Calculations on BBeGa (space group #216) with HISS (remark: doubtful) yield a computed smallest direct gap of 1.892 eV.
With DFT (r2SCAN), we obtain for GeMn2S4 (space group #121) (remark: doubtful: it relaxed to a cell whose proportions differ from the given one's by over 8%) a bulk modulus of 36 GPa.
Calculations on FeB4 (iron tetraboride) (space group #58) with SOGGA yield a computed band gap of 0.00 eV. In experiments on FeB4 (Pnnm), the band gap is 0 eV (a metal, no gap).
With SCAN, we obtain for AlBGa2Sb4 (space group #156) a density of states within about 0.2 eV of the Fermi level of 0.039 states/eV per atom.
Calculations on AuCaSiZn2 (space group #107) (-2.4% [100] uniaxial strain) with hybrid DFT (HSE06) (remark: without LO-TO splitting) yield a top optical phonon of 333 cm-1.
Calculations on ordered Sr0.5Ca0.5S (space group #166) with DFT (r2SCAN) yield an energy of formation of -2.45 eV/atom.
With WC, we obtain for ordered CaCuSi0.5Ge0.5 (space group #187) a density of states within about 0.2 eV of the Fermi level of 0.807 states/eV per atom.
Calculations on Cu4InLi (space group #216) with hybrid DFT (HSE06) (remark: without LO-TO splitting) yield a top optical phonon of 292 cm-1.
Calculations on BiMnRu2 (space group #225) with hybrid DFT (HSE06) yield a volume of 15.8 Å³/atom.
Calculations on LuScTi4Co6 (space group I4/mmm) (at 2.5 GPa) with DFT-PBEsol yield a volume of 13.4 Å³/atom.
Calculations on Li4S4Zr (space group #121) with DFT (r2SCAN) yield a computed smallest direct gap of 3.689 eV.
Calculations on ZrCoNiZn (space group F-43m) with hybrid DFT (HSE06) yield a density of states within about 0.2 eV of the Fermi level of 0.658 states/eV per atom, a mean Fermi velocity of 4.017 10⁵ m/s, an elastic constant C11 of 77.16 GPa, an elastic constant C12 of 205.5 GPa and an elastic constant C44 of 85.01 GPa.
With hybrid DFT (HSE06), we obtain for In2PAs (space group P3m1) a computed band gap of 0.84 eV.
With DFT (r2SCAN), we obtain for GePd2 (space group #139) a density of states within about 0.2 eV of the Fermi level of 0.308 states/eV per atom, a mean Fermi velocity of 9.008 10⁵ m/s, a Drude plasma energy (mean over directions) of 6.755 eV, a Drude plasma energy (in the basal plane) of 5.663 eV, a Drude plasma energy (along c) of 8.528 eV and a resistivity times mean free path, ρλ (mean over directions) of 11.24 10⁻¹⁶ Ω m².
With PET-MAD-S 1.6 (machine-learned potential), we obtain for MgHfRuRh (space group F-43m) a lowest optical phonon at the zone centre (negative if imaginary) of 158.0 cm⁻¹.
With OFR2, we obtain for BeSe2Zn (space group #33) (remark: doubtful: it includes the strain energy of another functional's geometry) an energy of formation of -0.80 eV/atom.